Computed values

| Formula | Space group | Functional | Remark | Enthalpy of formation [eV/atom] | experiment |
|---|---|---|---|---|---|
| Zr2Ni2Sn | Cmmm | HSE | - | -0.58 | - |
| Ag3Al2GaS6 (silver aluminum gallium sulfide) | P31m | HSE | - | -0.72 | - |
| NaAuS2 (sodium gold sulfide) | Pmmm | TPSS | - | -0.41 | - |
| CdF2 (cadmium fluoride) | Pnma | PET-MAD-S 1.6 (machine-learned potential) | - | -2.49 | CdF2 (Fm-3m): formation enthalpy -700 kJ/mol (298 K, thermochemical tables) |
| BeMg2Zn2Te5 (beryllium magnesium zinc telluride) | R3m | PET-OMat-S (machine-learned potential) | - | -0.58 | - |
| Al2Te2S | P1 | GGA-PBEsol | - | -0.57 | - |
| AgCuCl6 (silver copper chloride) | R-3 | GGA-PBEsol | - | -0.26 | - |
| C2 N2 Nb1 Zr3 | P-6m2 | rev-vdW-DF2 | - | -1.35 | - |
| Ca4N2HCl | R-3m | optB88-vdW | - | -1.46 | - |
| Ba2LaTaO6 (barium lanthanum tantalum oxide) | R-3 | r²SCAN+D3(BJ) | - | -3.42 | - |
| AgCd2GaO4 (silver cadmium gallium oxide) | I-42m | GGA-PBEsol | - | -1.10 | - |
| SrPbSe2 | P4/mmm | r²SCAN | - | -1.54 | - |
| Sr2AlNbO6 | P4/mmm | MACE-MPA-0 (machine-learned potential) | - | -3.05 | - |
| ordered K0.5Na0.5CaBr3 | R3 | GGA-PBEsol | - | -2.01 | - |
| Y2Zn6Sn intermetallic | P-3m1 | PET-MAD-S 1.6 (machine-learned potential) | - | -0.40 | - |
| Fe3Ni3Zn2C2 (iron nickel zinc carbide) | Fmmm | PET-OMat-S (machine-learned potential) | - | -0.05 | - |
| Cu5AuIn2 intermetallic | I4/mmm | WC | doubtful: it includes the strain energy of another functional's geometry | 0.03 | - |
| ordered Zr2PSe1.5S0.5 | Pm | r²SCAN+D3(BJ) | - | -1.62 | - |
| ordered Cd0.5Zn0.5S0.75Se0.25 | R3m | GGA-PBEsol | - | -0.68 | - |
| TiMo2Ru3 intermetallic | P4/mmm | DFT-LDA | doubtful: it includes the strain energy of another functional's geometry | -0.10 | - |
| ordered Cd0.625Hg0.125Zn0.25Se | P3m1 | MS0 | doubtful: it includes the strain energy of another functional's geometry | -0.56 | - |
| Sr2CuO4 (strontium copper oxide) | I4/mmm | r²SCAN | - | -2.02 | - |
| ordered ZrTe0.25Se0.75 | I4mm | rVV10 | - | -1.06 | - |
| SrPtP (strontium platinum phosphide) | P-6m2 | RPA@r²SCAN | - | -1.11 | - |
| Ni2Ga2Al intermetallic | P-3m1 | HSE | doubtful: it includes the strain energy of another functional's geometry | -0.56 | - |
| Heusler HfPd2In | - | RPA@r²SCAN | - | -0.75 | - |
| Al1 As1 In4 N2 Sb2 | Cm | DFT-LDA | doubtful: it includes the strain energy of another functional's geometry | -0.10 | - |
| K2 O5 P2 S1 | Imm2 | GGA-PBEsol | - | -1.91 | - |
| Mo1 Sb1 Si1 | P4/nmm | DFT-LDA | doubtful: it includes the strain energy of another functional's geometry | -0.20 | - |
| La2Pd2GaAs (lanthanum palladium gallium arsenide) | P-6m2 | PET-OMAD-S (machine-learned potential) | - | -1.04 | - |
| Al5 As1 Bi2 P2 | I-4m2 | PET-MAD-S 1.6 (machine-learned potential) | - | -0.34 | - |
| Sc3Ir2Zn | P4/mmm | LAK | - | -0.95 | - |